compound & space group & case & functional & remark & result & experiment \\
\hline
HfMoO$_5$ & Pmn2$_1$ & - & PBE & - & maximum distance from Mo to its first-shell neighbors 1.767 angstrom & - \\
LiNbBr$_3$ & P6$_3$/mmc & - & SevenNet-l3i5 (machine-learned potential) & doubtful: it relaxed to a cell whose proportions differ from the given one's by over 8% & enthalpy of formation -0.90 eV per atom & - \\
MoRu2Al & Fm-3m & - & r2SCAN+rVV10 & - & mean atomic volume 14.0 Å³ per atom & - \\
IrCu2Al & P4/mmm & - & MACE-MPA-0 (machine-learned potential) & without LO-TO splitting & maximum zone-center phonon frequency (no LO-TO splitting) 255 cm⁻¹ & - \\
2H-aluminium nitride & - & +2% uniaxial strain along [0001], other dimensions held & PBE+D2 & - & lowest optical phonon frequency at Γ (imaginary shown as negative) 225.0 cm⁻¹ & - \\
HfZr3O8 & C222 & +1.5% biaxial strain in the (100) plane & r2SCAN & - & CBM effective mass 0.66 mₑ & - \\
PdAuSn8 & C222 & -1.5% biaxial strain in the (100) plane & PET-OMAD-S (machine-learned potential) & - & E(ε) − E(0) 2.890 meV atom⁻¹; average in-plane stress (tensile positive) -1.340 GPa & - \\
ScVZn$_2$ & P4/mmm & spins alternating (001) planes & LDA & doubtful: it includes the strain energy of another functional's geometry & energy difference E − E$_{FM}$ (reference initialized as FM) -7.32 meV per V atom & - \\
Pt$_4$SSe$_4$Te$_3$ & Pm & +3.6% shear strain between [010] and [001] & LDA & doubtful & DOS near E$_F$ (about ±0.4 eV) 0.310 states/eV per atom & - \\
HfSiC$_2$ & P3m1 & - & r2SCAN & without LO-TO splitting & maximum zone-center phonon frequency (no LO-TO splitting) 869 cm⁻¹ & - \\
In$_3$AlB$_2$N$_6$ & Cm & at 10 GPa & r2SCAN & - & mean atomic volume 10.6 Å³ per atom & - \\
defect chalcopyrite zinc aluminum selenide & - & -1% uniaxial strain along [001] & PBE & without LO-TO splitting & maximum zone-center phonon frequency (no LO-TO splitting) 359 cm⁻¹ & - \\
NiCu2Al & R-3m & +1.5% uniaxial strain along [0001] & MACE-MPA-0 (machine-learned potential) & - & E(ε) − E(0) 1.673 meV atom⁻¹; applied uniaxial stress (σ > 0 for tension) 2.844 GPa & - \\
MoSeTe & - & 2D form, +1% biaxial strain in its plane & PBE & doubtful & electron affinity 4.36 eV & - \\
LaIn2N3 & P-3m1 & on the lattice of LaSc2N3 & PET-OMat-S (machine-learned potential) & - & Voigt–Reuss–Hill shear modulus 78.49 GPa; E$_{Hill}$ 206.2 GPa; C$_{11}$ 294.5 GPa; C$_{12}$ 134.8 GPa; C$_{13}$ 116.6 GPa; C$_{33}$ 331.3 GPa & - \\
HfNb$_2$TiC$_4$ & C2/m & - & MACE-MPA-0 (machine-learned potential) & - & K$_0$ 291 GPa & - \\
Ti$_3$CN$_2$ & C2/m & - & PBEsol & - & enthalpy of formation -1.64 eV per atom & - \\
Hf$_3$TiS$_8$ & P2/m & - & PBE+D3(BJ) & doubtful & CBM effective mass 0.59 mₑ & - \\
HgZnTe$_2$ & R3m & - & PBE+D4 & - & mean atomic volume 32.0 Å³ per atom & - \\
Al$_4$Sb$_3$P & P$\bar{4}$3m & - & HSE06@PBE & - & theoretical band gap 1.45 eV & - \\
K2VPO6 & Fm-3m & at 9 GPa & CHGNet 0.3.0 (machine-learned potential) & - & mean atomic volume 9.9 Å³ per atom & K2VPO6 (P21/c) at ambient pressure: volume 16.20 Å³/atom (296 K, diffraction) \\
HfPtSe4 & P2/m & - & PBE & doubtful: the gap is so narrow that the bands may be crossed or inverted & theoretical minimum vertical band gap 0.473 eV & - \\
cubic caesium hexafluoroaluminate & - & -1% uniaxial strain along [111] & PBEsol & - & lowest optical phonon frequency at Γ (imaginary shown as negative) -50.22 cm⁻¹; direction-averaged optical dielectric constant 2.334; n$_∞$ (orientational average) 1.528; birefringence (n$_e$ − n$_o$) 0.002 & - \\
Pb$_2$TiSnO$_6$ & P4/mmm & - & PBE & doubtful & hole effective mass (harmonic mean over directions) 1.557 mₑ & - \\